First-principles data

We ran HSE06 on gamma-FeSi₂ (ε_biax = +1% in the (111) plane) (remark: without LO-TO splitting) and found that its highest zone-center phonon frequency is 329 cm⁻¹. We ran vdW-DF on NbCu₂ (space group I4/mmm) (remark: without LO-TO splitting) and found that its highest zone-center phonon frequency is 203 cm⁻¹. We ran MS2 on ordered MgTe₀.₇₅Se₀.₂₅ (space group P6₃mc) and found that its volume is 31.6 Å³ per atom. When TiW (space group I4/mmm) is calculated with WC, the density of states within about 0.2 eV of the Fermi level is 1.433 states/eV per atom. We ran LDA on Hf2S3Se (space group Pm) (-2.25% biaxial strain in the (100) plane, other dimensions held) and found that its energy relative to the unstrained cell is 13.67 meV/atom and its mean in-plane stress, positive in tension is -4.284 GPa. We ran PET-MAD-S 1.6+D3(BJ) (machine-learned potential) on CsK₂Cl₃ (space group P3̄m1) (cell parameters taken from CsK₂Br₃) (remark: without LO-TO splitting) and found that its highest zone-center phonon frequency is 153 cm⁻¹. We ran r2SCAN on alpha-Sr₂VO₄ (space group I4/mmm) (ε_biax = +3% in the (001) plane) (remark: doubtful; without LO-TO splitting) and found that its highest zone-center phonon frequency is 503 cm⁻¹. In experiments on unstrained Sr2VO4 (I4/mmm), the highest zone-centre phonon is 605 cm⁻¹ (polycrystal, 280 K, Lorentz fit to infrared reflectivity). When InGa₂AlO₆ (space group R3̄) is calculated with MACE-MPA-0 (machine-learned potential), the formation energy is -2.13 eV per atom. When GaAl₂N₃ (space group P3̄m1) (uniaxial strain ∥ [112̄0]: -1%) is calculated with B1WC, the calculated smallest direct gap is 5.447 eV. Measurements on GaAl2N3 (alloy, P63mc) find a band gap of 4.87 eV (film, optical transmittance and reflectance). When Nb3Sn2S5Se5 (space group P3m1) is calculated with rVV10, the formation energy is -0.68 eV per atom. We ran r²SCAN+rVV10 on TlCoF₆ (space group R3̄) (remark: doubtful: the run may have ended in a false, metastable or unconverged electronic or spin state) and found that its density of states within about 0.2 eV of the Fermi level is 0.581 states/eV per atom and its spin polarisation near the Fermi level is -100 %. We ran PBEsol on Lu₂InGe (space group Amm2) and found that its density of states within about 0.2 eV of the Fermi level is 0.571 states/eV per atom, its mean Fermi velocity is 4.300 10⁵ m/s, its shear modulus (Hill average) is 45.69 GPa, its Young's modulus (Hill average) is 115.0 GPa, its Drude plasma energy (mean over directions) is 3.724 eV and its resistivity times mean free path, ρλ (mean over directions) is 16.86 10⁻¹⁶ Ω m². We ran vdW-DF3-opt2 on YZn2Ga2 (space group I4/mmm) (at 3 GPa) and found that its volume is 17.2 Å³ per atom. We ran HSE06 on Mg5S2SeTe2 (space group R3m) and found that its calculated band gap is 2.39 eV. When ordered In₀.₂Ga₀.₈P (space group R3m) is calculated with PET-OMat-S (machine-learned potential), the lowest optical phonon at the zone centre (negative if imaginary) is 46.95 cm⁻¹. When ordered Zr₁.₅Hf₀.₅N (space group Amm2) is calculated with PBEsol, the lowest optical phonon at the zone centre (negative if imaginary) is 41.00 cm⁻¹, the electron-phonon coupling constant λ is 0.373 and the electrons' mean free path at 300 K is 6.798 nm.